DFT results

Mg$_3$Pb$_5$S$_7$Se (space group R3m), (0001) plane strained biaxially by +1.6%, remaining dimensions unchanged by PBEsol → strain-induced change in total energy 4.775 meV per atom, average in-plane stress (tensile positive) 2.073 GPa
HfV$_4$S$_5$Se$_5$ (space group P3m1), external pressure of 4 GPa by PBE+D3(BJ) → DOS near E$_F$ (about ±0.4 eV) 0.594 states/eV per atom, maximum atom-resolved spin moment 0.717 μ_B
AuGaO$_2$ (space group P3m1) by PBE+U+D3(BJ) (remark: doubtful) → DOS near E$_F$ (about ±0.2 eV) 0.320 states/eV per atom
EuCo$_2$Si$_2$ (space group I4/mmm), ε$_{biax}$ = -2% in the (001) plane by LDA (VWN) → calculated band gap 0.0 eV [measured: unstrained EuCo2Si2 (I4/mmm): band gap 0 eV (a metal, no gap)]
Pd$_4$Au$_3$Ag$_2$In$_3$ (space group P$\bar{3}$m1) by vdW-DF-cx (remark: doubtful: it includes the strain energy of another functional's geometry) → E$_f$ -0.3 eV atom⁻¹
ordered Ga$_{0.5}$Al$_{0.5}$P$_{0.75}$As$_{0.25}$ (space group Amm2), -1.2% axial strain in the [010] direction by GLLB-SC → calculated band gap 2.3 eV
W3MoSe8 (space group Pmm2) by PBE+D3(BJ) → cell length a 3.279 Å, lattice parameter b 12.77 Å, unit cell dimension c 5.680 Å, crystallographic density D$_x$ 8.930 g/cc, mean distance to the closest neighbouring atom 2.532 Å, shortest W nearest-neighbour distance 2.528 Å
LaScNb$_2$O$_8$ (space group I$\bar{4}$) by PBEsol → hole eff. mass (directional harmonic avg.) 1.695 m0
ordered ZnS$_{0.75}$Te$_{0.25}$ (space group Cm) by PBE+D3(BJ) → calculated band gap 0.8 eV
In3NTe3 (space group P-62m) by PBE (remark: without LO-TO splitting) → ω$_{max}$(Γ) 507 cm-1
germanium monoxide (GeO) (space group Cmc2$_1$) by MACE-MPA-0 (machine-learned potential) (remark: doubtful: it includes the strain energy of another functional's geometry) → E$_f$ -1.1 eV atom⁻¹ [measured: GeO (phase not stated): formation enthalpy -254.98 kJ/mol (298 K)]
TiCoRu3Si10 (space group R3m) by PET-OMat-S (machine-learned potential) (remark: without LO-TO splitting) → ω$_{max}$(Γ) 379 cm-1
TaNb2C3 (space group R32), +1.5% uniaxial strain along [0001] by PBEsol → lowest optical phonon frequency at Γ (imaginary shown as negative) 159.2 cm-1
W4SSe7 (space group P3m1) by PBE0@PBE → calculated band gap 1.8 eV
tantalum pentoxide (Ta$_2$O$_5$) (space group Cmmm), -2% axial strain in the [010] direction by CHGNet 0.3.0 (machine-learned potential) → volume 14 Å^3/atom [measured: unstrained Ta2O5 (Pmmm): volume 12.73 Å³/atom (diffraction)]
ordered Mg$_{0.5}$Cd$_{0.5}$SnO$_3$ (space group R3), ε$_{biax}$ = +0.75% in the (10$\bar{1}$0) plane by PBEsol → hole eff. mass (directional harmonic avg.) 2.169 m0, strain-induced change in total energy 0.810 meV per atom, average in-plane stress (tensile positive) 1.673 GPa
Pb$_2$AsTaS$_6$ (space group C2/m) by PBE0 → calculated direct gap E$_g$,dir 1.771 eV
ordered Ba$_{0.5}$Sr$_{0.5}$HfO$_3$ (space group Imm2) by MACE-MPA-0+D3(BJ) (machine-learned potential) (remark: without LO-TO splitting) → ω$_{max}$(Γ) 786 cm-1
iron (Fe) (space group I4/mmm) by MACE-MPA-0 (machine-learned potential) (remark: doubtful) → volume 10 Å^3/atom [measured: Fe (Im-3m): volume 11.78 Å³/atom (298 K, diffraction)]
Bi$_2$MnFeO$_6$ (space group R3), (0001) plane strained biaxially by +3%, remaining dimensions unchanged by PBEsol → DOS near E$_F$ (about ±0.2 eV) 0.457 states/eV per atom, spin polarization around the Fermi energy -85.16 %, maximum atom-resolved spin moment 3.498 μ_B, average in-plane stress (tensile positive) 9.312 GPa
CdScS$_2$Cl (space group P2/m) by HSE06 → calculated direct gap E$_g$,dir 2.027 eV
HfGe$_4$SiN$_8$ (space group C2/m), -2.25% axial strain in the [001] direction by PBEsol → calculated direct gap E$_g$,dir 0.891 eV
ceria (CeO$_2$) (space group I4$_1$/amd) by PBEsol → lowest optical phonon frequency at Γ (imaginary shown as negative) 110.9 cm-1, average ε$_∞$ 5.698 [measured: CeO2 (fluorite, Fm-3m): electronic permittivity 5.31]
Mg2Bi (space group P-6m2) by PBE+D3(BJ)+SOC (remark: doubtful: it includes the strain energy of another functional's geometry) → E$_f$ 0.0 eV atom⁻¹